Calculated properties

GaIn$_{3}$P$_{3}$Sb (No. 25)
functional: PBEsol
remark: without LO-TO splitting
ω$_{max}$(Γ): 330 cm⁻¹

C15 ScAl2 (Fd-3m), at 5 GPa
functional: PBE
remark: without LO-TO splitting
ω$_{max}$(Γ): 508 cm⁻¹

ZnCdMg$_{2}$S$_{4}$ (No. 6)
functional: PBEsol
remark: without LO-TO splitting
ω$_{max}$(Γ): 360 cm⁻¹

Cu$_{5}$Pt$_{3}$ (No. 10)
functional: EAM (force field)
remark: without LO-TO splitting
ω$_{max}$(Γ): 259 cm⁻¹

rock-salt ScN (Fm-3m), +3% biaxial strain in the (111) plane
functional: PBE
remark: without LO-TO splitting
ω$_{max}$(Γ): 235 cm⁻¹
experimental value: ScN (Fm-3m): highest zone-centre phonon = 340.7 cm⁻¹ (film, spectroscopic ellipsometry)

Sn$_{3}$TiO$_{8}$ (No. 71)
functional: r2SCAN
remark: without LO-TO splitting
ω$_{max}$(Γ): 772 cm⁻¹

Ga4P2AsSb (Cm)
functional: GFN1-xTB (tight binding)
remark: without LO-TO splitting
ω$_{max}$(Γ): 318 cm⁻¹

WC-type vanadium nitride
functional: PBEsol
remark: without LO-TO splitting
ω$_{max}$(Γ): 609 cm⁻¹

ReO3-type tungsten trioxide, -0.8% strain applied along the [001] axis
functional: SevenNet-l3i5 (machine-learned potential)
remark: without LO-TO splitting
ω$_{max}$(Γ): 623 cm⁻¹

iron selenide, two-dimensional (2D) nanosheet, strained -2% along both in-plane axes
functional: PET-OMAD-S (machine-learned potential)
remark: without LO-TO splitting
ω$_{max}$(Γ): 362 cm⁻¹

tetragonal lead titanate, ε = +1.6% along [110], all other strain components zero
functional: PET-OMat-S+D3(BJ) (machine-learned potential)
remark: without LO-TO splitting
ω$_{max}$(Γ): 678 cm⁻¹
experimental value: unstrained PbTiO3 (tetragonal, P4mm): highest zone-centre phonon = 794 cm⁻¹ (single crystal, A1(LO3) mode, Raman)

CuCa$_{2}$O$_{2}$Br$_{2}$, two-dimensional (2D) nanosheet
functional: LDA
remark: without LO-TO splitting
ω$_{max}$(Γ): 677 cm⁻¹

TlSe-type thallium indium disulfide, strained +3% in shear between [001] and [100]
functional: PBEsol
remark: without LO-TO splitting
ω$_{max}$(Γ): 330 cm⁻¹

ZrSSe (No. 12), ε = +1.5% along [010], all other strain components zero
functional: PBE+D3(BJ)
remark: without LO-TO splitting
ω$_{max}$(Γ): 307 cm⁻¹

ZnCdSn$_{2}$O$_{4}$ (No. 6)
functional: MACE-MPA-0 (machine-learned potential)
remark: without LO-TO splitting
ω$_{max}$(Γ): 455 cm⁻¹

4H-copper, +0.5% strain applied along the [11$\bar{2}$0] axis
functional: PBEsol
remark: without LO-TO splitting
ω$_{max}$(Γ): 270 cm⁻¹

In$_{2}$PAs (No. 156)
functional: PBE+D4
remark: without LO-TO splitting
ω$_{max}$(Γ): 303 cm⁻¹

AlGa$_{2}$Sc$_{3}$N$_{6}$ (No. 8), (100) in-plane biaxial strain of +1.6%, no out-of-plane cell relaxation
functional: PBE
remark: without LO-TO splitting
ω$_{max}$(Γ): 692 cm⁻¹

Na3As (Fm-3m)
functional: PW91
remark: without LO-TO splitting
ω$_{max}$(Γ): 168 cm⁻¹

TiCuPt (No. 216)
functional: MACE-MPA-0 (machine-learned potential)
remark: without LO-TO splitting
ω$_{max}$(Γ): 224 cm⁻¹

SiGe3C4 (P-43m), +2% uniaxial strain along [001], other dimensions held
functional: PBEsol
remark: without LO-TO splitting
ω$_{max}$(Γ): 760 cm⁻¹

fluorite-type lead fluoride
functional: PBEsol
remark: without LO-TO splitting
ω$_{max}$(Γ): 251 cm⁻¹
experimental value: highest zone-centre phonon = 257 cm⁻¹ (300 K, Raman scattering)

rock salt hafnium nitride
functional: optB88-vdW
remark: without LO-TO splitting
ω$_{max}$(Γ): 491 cm⁻¹

Sn$_{8}$CaBa$_{7}$O$_{24}$ (No. 221)
functional: rigid-ion Morse (force field)
remark: without LO-TO splitting
ω$_{max}$(Γ): 835 cm⁻¹